First-principles data

Q: What does PBE+D3 give for the HgCd3S2Se2(010) surface in Cm, No. 8 (6.5 Å thick)?
A: The EA is 4.23 eV.

Q: What does DFT-PBEsol give for the (010) surface of TlSbSn2O6 in Amm2 (5.8 Å film)?
A: The average nearest-neighbor distance is 2.020 Å and the shortest interatomic distance is 1.953 Å.

Task: estimate the DFT-PBEsol result for Pd2TeSeS2 in P21, No. 4.
Answer: ρ 6.495 g/cc, average nearest-neighbor distance 2.336 Å, lattice constant a 5.766 Å, unit cell dimension b 7.323 Å, c 5.855 Å and lattice parameter β (conventional cell) 90.41 °

Q: What does HSE06@PBE give for rock-salt PbSe in Fm-3m?
A: The calculated minimum vertical band gap is 0.539 eV.
As measured, it has a smallest direct gap of 0.29 eV (rocksalt, 300 K, direct).

Task: estimate the DFT-PBE result for calcium iodide in Pnnm, No. 58 (remark: doubtful: it includes the strain energy of another functional's geometry).
Answer: E_form -1.74 eV atom⁻¹
In the lab, CaI2 (P-3m1) shows a formation enthalpy of -535 kJ/mol (298 K).

Task: estimate the DFT-r2SCAN result for a 2D sheet of Pt2SnS2TeSe3 (remark: doubtful).
Answer: valence band maximum below the vacuum level 5.88 eV

Q: What does DFT (LDA) give for a 2D sheet of 4H-tin disulfide in P63mc, No. 186 (1 layer thick)?
A: The calculated band gap is 1.40 eV.
Experiment gives bulk SnS2 (4-layer polytype, P63mc) a band gap of 2.22 eV (optical absorption).

Task: estimate the r²SCAN+rVV10 result for the ordered Sc0.5Al0.5N(010) surface in Pna21, No. 33 (13.7 Å thick).
Answer: calculated band gap 2.98 eV

Q: What does DFT-PBEsol give for a neutral vacancy on the thorium sublattice in GaTh2 in I4/mcm, No. 140 (supercell of 24 atoms)?
A: The density of states N(E) averaged over approximately EF ± 0.4 eV is 1.135 states/eV per atom.

Q: What does LAK give for the (010) surface of Ga2AlAsSb2 in Imm2 (8.5 Å film)?
A: The valence band maximum below the vacuum level is 4.84 eV.

Q: What does DFT (LDA) give for phosphorus on the selenium site in Janus SnSSe (doped at 1 in 9, biaxially strained by +0.75% in the (0001) plane)?
A: The calculated maximum bandgap in the neighbourhood of the Fermi energy is 0.259 eV and the calculated E_LUMO − E_HOMO is 0.000 eV.
Experiment gives SnSSe (alloy, P-3m1) a band gap of 1.59 eV (nanostructure, diffuse reflectance).

Q: What does DFT-PBEsol give for InGaAl4P6 in Cm?
A: The cell volume per atom is 21.1 A^3/atom.

Q: What does MACE-MPA-0 (machine-learned potential) give for Ag8Rb2Te3Se3 in Pmm2, No. 25?
A: The cell volume per atom is 27.5 A^3/atom.

Task: estimate the DFT-PBEsol result for Al3TiO6 in R3, No. 146.
Answer: cell volume per atom 9.1 A^3/atom

Q: What does DFT-PBEsol give for a neutral Sb vacancy in Au2InSn2Sb in P-4m2 (24-atom cell)?
A: The mean radial shift ⟨Δr⟩ of the defect's first neighbours (negative if inward) is 0.022 Å and the maximum atomic displacement in the host lattice is 0.192 Å.

Task: estimate the DFT-PBEsol result for ZnSiO3 in C2/m.
Answer: E_form -2.26 eV atom⁻¹
Measurements on ZnSiO3 (phase not stated) find a formation enthalpy of -1262 kJ/mol.

Q: What does DFT-r2SCAN give for Zn17Y2 in R-3m, No. 166?
A: The lattice constant a is 8.867 Å and the c is 12.95 Å.
In experiments on Zn17Y2 (R-3m), a = 8.971, c = 13.139 Å (single crystal, single-crystal diffraction).

Task: estimate the DFT-PBEsol result for the (11-20) surface of Ga2AlAs3 in P3m1 (8.1 Å film).
Answer: valence band maximum below the vacuum level 5.13 eV

Task: estimate the PBE+D3(BJ) result for a 2D sheet of Td-tungsten ditelluride (thickness of 2 layers).
Answer: cleaving energy 0.58 J/m²

Task: estimate the DFT-PBEsol result for the InScY2N4(11-20) surface in R3m, No. 160 (8.4 Å thick).
Answer: E_surf 2.23 J/m²

Task: estimate the WC result for the Si5C(100) surface in Imm2, No. 44 (5.3 Å thick) (remark: doubtful: it includes the strain energy of another functional's geometry).
Answer: E_surf 1.58 J/m²

Task: estimate the rSCAN result for HfMgB4 in Pmmm, No. 47 (remark: doubtful: it includes the strain energy of another functional's geometry).
Answer: E_form -0.61 eV atom⁻¹

Task: estimate the DFT-PBEsol result for a 2D sheet of BiSbSeTe2 (remark: doubtful).
Answer: EA 4.94 eV

Task: estimate the rVV10 result for BiI3-type ferric chloride (remark: not the ground state).
Answer: cell volume per atom 23.2 A^3/atom
In the lab, it shows a volume of 23.12 Å³/atom (diffraction).